Computed values

NbW3S7Se in P3m1, trigonal / r2SCAN+D3(BJ) / DOS near E_F (about ±0.4 eV): 0.200 states/eV per atom
PbHfO2 in R3m, rhombohedral / PBE (remark: doubtful: it includes the strain energy of another functional's geometry) / formation energy per atom: -1.97 eV atom⁻¹
MnWSb2 in P-3m1, trigonal / RPBE (remark: doubtful) / spin polarization around the Fermi energy: -52.07 %
InAlN2 in Cm, monoclinic / HSEsol / theoretical energy gap: 2.15 eV [measured: Al0.5In0.5N (alloy, wurtzite, P63mc): optical gap 2.56 eV (film, sputtered on sapphire, degenerate n-type 10^20-10^21 cm-3, Burstein-Moss shifted)]
SnGe7Se8 in Cm / rev-vdW-DF2 / volume per atom: 24.0 Å3/atom
In4TeSe2S in P3m1, trigonal / PET-MAD-S 1.6+D3(BJ) (machine-learned potential) / bulk modulus B: 28 GPa
CdZnW2O8 in P2 / PBE / volume per atom: 12.3 Å3/atom
Ca2LaCP in P4mm, at 4 GPa / PBEsol / DOS near E_F (about ±0.2 eV): 0.324 states/eV per atom
Mg2Cu in Fddd, +1% uniaxial strain along [010] / r2SCAN / volume per atom: 17.8 Å3/atom [measured: unstrained Mg2Cu (Fddd): volume 18.22 Å³/atom (diffraction)]
RbSrLaTeO6 in F-43m / PBE / volume per atom: 16.0 Å3/atom
ZrSi3C2Ge2 in R3m, rhombohedral / r2SCAN (remark: doubtful: it includes the strain energy of another functional's geometry) / formation energy per atom: 0.14 eV atom⁻¹
FePt2Ni in P4/mmm, tetragonal / PBEsol / formation energy per atom: -0.19 eV atom⁻¹